With DFT (PBEsol), we obtain for TiHfPb2O6 [P4mm] a theoretical E_gap of 2.40 eV.

Calculations on Si4Ge3Sn [Pm] with HSEsol (remark: doubtful: the step to a band edge, which was taken from another method's bands, may not hold here) yield a theoretical E_gap of 0.35 eV.

Calculations on SnSSe [Pm] with PBE+D3(BJ) yield a theoretical E_gap of 0.67 eV. When SnSSe (alloy, P-3m1) is measured, the band gap is 1.59 eV (nanostructure, diffuse reflectance).

Calculations on the (110) surface of InGa [Pm-3m] (15.0 Å film) with DFT (PBE) yield a theoretical E_gap of 0.00 eV.

Calculations on the HgCdSeTe (11-20) surface [R3m] (film thickness 4.5 Å) with rev-vdW-DF2 yield a theoretical E_gap of 1.43 eV.

Calculations on the (11-20) surface of w-BN [P63mc] (5.1 Å film) with HSE06@PBE yield a theoretical E_gap of 5.43 eV. In the lab, bulk BN (hexagonal, P63/mmc) shows a band gap of 6.4 eV (approximate).

Calculations on the Mg2HgSeTe2 (100) surface [Imm2] (film thickness 9.0 Å) with DFT (PBE) yield a theoretical E_gap of 1.56 eV.

Calculations on BiZn2SbN4 [I-4m2] with revPBE yield a theoretical E_gap of 0.00 eV.

With HSE06@PBE, we obtain for PbSn2SeTe2 [P3m1] a theoretical E_gap of 0.19 eV.

Calculations on a sheet of orthorhombic GeS [Pnma] (1 layer) with DFT-LDA yield a theoretical E_gap of 1.53 eV. In experiments on GeS (Pnma), the band gap is 1.6 eV (nanostructure, 60 layers, absorption edge).

With DFT-LDA, we obtain for a (001) surface slab of NbB (~8 Å thick, outermost Nb replaced by Ta) a theoretical E_gap of 0.00 eV.

With DFT (PBE), we obtain for GaAlSe3 [R32] a theoretical E_gap of 0.00 eV.

Calculations on the (110) surface of GeSiO4 [C2221] (5.0 Å film) with DFT (PBE) yield a theoretical E_gap of 4.33 eV.

With revPBE+D3(BJ), we obtain for MgCaGe4O10 [P1] a theoretical E_gap of 2.83 eV.

With WC, we obtain for the L10 PtFe (110) surface [P4/mmm] (film thickness 5.7 Å) a theoretical E_gap of 0.00 eV.

With r2SCAN meta-GGA, we obtain for zinc-blende SnC [F-43m] a theoretical E_gap of 0.85 eV.

With HSE03, we obtain for Tl2O [R-3m] a theoretical E_gap of 0.92 eV.

With DFT (PBE), we obtain for a nanosheet of SnHfSe2Te2 a theoretical E_gap of 0.00 eV.

Calculations on a nanosheet of FeCl2 [R-3m] (3L) with DFT (PBEsol) yield a theoretical E_gap of 0.00 eV.

With HSE06@PBE, we obtain for the Al5P3As2 (100) surface [Imm2] (film thickness 5.9 Å) a theoretical E_gap of 0.95 eV.

Calculations on the ZnMgO2 (10-10) surface [R-3m] (film thickness 5.3 Å) with DFT (PBE) yield a theoretical E_gap of 1.04 eV. When ZnMgO2 (alloy, P63mc) is measured, the band gap is 4.5 eV (film).

Calculations on Al2Ga2As3P [Pm] with PBEsol+D3 yield a theoretical E_gap of 1.23 eV.

Calculations on the Cu3InO2 (0001) surface [R-3m] (film thickness 6.5 Å) with PBE+D3(BJ) yield a theoretical E_gap of 0.92 eV.

With r2SCAN meta-GGA, we obtain for SrZrO2 [R3m] a theoretical E_gap of 0.52 eV.

With PBE0, we obtain for Sn2Hf2Te3SSe4 [P1] a theoretical E_gap of 1.92 eV.

With HSE06@PBE, we obtain for InGaAlSb3 [Imm2] a theoretical E_gap of 0.88 eV.

With HSE06 hybrid DFT, we obtain for the SnGe4STe4 (11-20) surface [R3m] (film thickness 6.3 Å) a theoretical E_gap of 0.76 eV.

Calculations on the InRbTe2 (101) surface [I4/mcm] (film thickness 11.3 Å) with HSE06@PBE yield a theoretical E_gap of 2.10 eV.

With DFT (PBE), we obtain for a (11-20) film of TaN (about 7 Å thick, with W for the outermost Ta) a theoretical E_gap of 0.00 eV.

Calculations on the (10-10) surface of L11 NiCu [R-3m] (4.3 Å film) with vdW-DF-C09 yield a theoretical E_gap of 0.00 eV.

Calculations on the ZrSi2-type HfSi2 (001) surface (film thickness 7.3 Å) with DFT (PBE) yield a theoretical E_gap of 0.00 eV. Experiment gives bulk HfSi2 (Cmcm) a band gap of 0 eV (metallic, no gap).

Calculations on the RuYMg (010) surface [Cmcm] (film thickness 9.1 Å) with DFT (PBEsol) yield a theoretical E_gap of 0.00 eV.